Computed values

## KLiS [F-43m]
DFT-PBE results
magnetic moment: 0.00 μB/atom

## Na2SrTiO4 [I-42m]
r2SCANh results
magnetic moment: 0.00 μB/atom

## ScRuP [P-62m]
DFT-r2SCAN results
magnetic moment: 0.00 μB/atom

## MgPtO3 [P6_322]
DFT-HSE06 results
magnetic moment: 0.00 μB/atom

## TiVSb [P6_3/mmc]
DFT-PBE results
magnetic moment: 0.00 μB/atom

## Rb3Mg2F7 [I4/mmm]
DFT-PBE results
magnetic moment: 0.00 μB/atom

## CaYCu4 [Imm2]
DFT-r2SCAN results
magnetic moment: 0.00 μB/atom

## CrAu4 [I4/m]
DFT-r2SCAN results
magnetic moment: 0.00 μB/atom

## AgCrF4 [Fdd2]
r2SCAN+U results
magnetic moment: 0.00 μB/atom

## KCuVF7 [C2/c]
r2SCAN+U results
magnetic moment: 0.00 μB/atom

## LiAg2O2 [P2/m]
DFT-r2SCAN results
magnetic moment: 0.00 μB/atom

## PbBiAs2 [R3m]
DFT-r2SCAN results
magnetic moment: 0.00 μB/atom

## GdScGe [Pnma]
DFT-r2SCAN results
magnetic moment: 2.98 μB/atom
expt.: GdScGe (I4/mmm): net moment = 2.37 μB/atom (from the magnetisation at 70 kOe)

## YSnP2 [P4/nmm]
DFT-r2SCAN results
magnetic moment: 0.00 μB/atom

## TlPrTe2 [R-3m]
DFT-r2SCAN results
remark: 4f moments left out
magnetic moment: 0.00 μB/atom

## Lu2AuO2F3 [C2/m]
DFT-HSE06 results
magnetic moment: 0.00 μB/atom

## Sr2MnSbO6 [I4/m]
r2SCAN+U+rVV10 results
magnetic moment: 0.40 μB/atom

## AgPd2Br5 [C2/c]
r2SCAN+rVV10 results
magnetic moment: 0.00 μB/atom

## Zr3SbH [P63/mmc]
DFT-r2SCAN results
magnetic moment: 0.10 μB/atom

## MnRhH2 [R-3m]
DFT-r2SCAN results
magnetic moment: 0.00 μB/atom

## sodium hexafluorotantalate [I4/m]
r2SCAN0 results
magnetic moment: 0.00 μB/atom

## KSc(C2O4)2·2H2O [P6_222]
r2SCAN+rVV10 results
magnetic moment: 0.00 μB/atom

## Zr2Al [Fddd]
DFT-PBE results
magnetic moment: 0.00 μB/atom

## Sc3TaC4 [Pm-3m]
DFT-r2SCAN results
magnetic moment: 0.00 μB/atom